Crystal	Symmetry	Functional	Result	experimental value
cubic cobalt oxide (Co3O4)	Fd-3m, cubic	LAK	isotropic shear modulus 91.2 GPa; isotropic Young's modulus 241 GPa; isotropic Poisson's ratio 0.319; elastic constant C11 302 GPa; elastic constant C12 180 GPa; elastic constant C13 180 GPa	shear modulus 83.7 GPa (polycrystal, 295 K, resonant ultrasound spectroscopy), Young's modulus 219 GPa (polycrystal, 295 K, resonant ultrasound spectroscopy), Poisson's ratio 0.308 (polycrystal, 295 K, resonant ultrasound spectroscopy)
cubic TiFe intermetallic	Pm-3m, cubic	HSE06	lattice constant a 3.075 Å	a = 2.978 Å (CsCl type, about 50 at% Fe)